DFT results

- VScB4 in P6/mmm: r2SCAN volume 8.8 Å³ per atom
- Al3Fe6Cr in P21/m: r2SCAN volume 12.5 Å³ per atom
- NiPdSi2 in P21/m: r2SCAN volume 13.4 Å³ per atom
- Sn5Pd3Ba2 in Ibam: r2SCAN volume 25.6 Å³ per atom
- Ga2InCl7 in Pna21: r2SCAN+rVV10 volume 27.1 Å³ per atom
- Zr2Co3Ru in P63/mmc: r2SCAN volume 14.6 Å³ per atom
- AuCuPd2 in R-3m: r2SCAN volume 14.8 Å³ per atom
- SnRh8La3 in R3m: r2SCAN volume 18.3 Å³ per atom
- Ba2Ru2P2N in C2/m: r2SCAN volume 20.5 Å³ per atom
- Li6NClF2 in C2/m: r2SCAN volume 12.8 Å³ per atom
- Pd8Si in I4/mmm: r2SCAN volume 14.5 Å³ per atom
- Ni2Sc3Y in C2/m: r2SCAN volume 19.9 Å³ per atom
- Mn3RbCs2Cl9 in R-3m: r2SCAN+U+rVV10 volume 26.9 Å³ per atom
- Ni8YLa3 in R3m: r2SCAN volume 16.0 Å³ per atom
- InPd6Hf in P4/mmm: r2SCAN volume 15.9 Å³ per atom
- In2PdTi in P4/mmm: r2SCAN volume 18.3 Å³ per atom
- Mn2CuCsCl8 in P-3: r2SCAN+U+rVV10 volume 25.3 Å³ per atom
- C6H4N2S3 in Cc: r2SCAN+rVV10 volume 12.6 Å³ per atom; vs experimental value: volume 12.97 Å³/atom (100 K, diffraction)
- HgCa2Rb3F9 in P-3m1: r2SCAN volume 18.0 Å³ per atom
- MoCo2Ni in I4/mmm: r2SCAN volume 12.0 Å³ per atom
- C4H11NO4 in P21: r2SCAN+rVV10 volume 7.4 Å³ per atom; vs experimental value: volume 7.71 Å³/atom (103 K, diffraction)
- AlZn6CuBa2 in R-3m: r2SCAN volume 21.7 Å³ per atom
- SnPd7Sb2Te2 in I4/mmm: r2SCAN volume 20.6 Å³ per atom
- BaAgZn2 in R3m: r2SCAN volume 25.6 Å³ per atom
- V5Rh4Ir in P4/mmm: r2SCAN volume 13.5 Å³ per atom
- PtHf2Si2 in P4/mbm: r2SCAN volume 16.3 Å³ per atom
- CsRbCo2Cl6 in C2/c: r2SCAN+U+rVV10 volume 33.3 Å³ per atom
- Cs3SiS3 in C2/m: r2SCAN+rVV10 volume 33.7 Å³ per atom
- Rb5O2Cl2 in C2/m: r2SCAN+rVV10 volume 30.5 Å³ per atom
- ScPd5Ag2 in I4/mmm: r2SCAN volume 15.9 Å³ per atom
- Ba3MnGe2O8 in P-3m1: r2SCAN+U volume 15.4 Å³ per atom
- K2PdN4O12 in P21/c: r2SCAN volume 14.7 Å³ per atom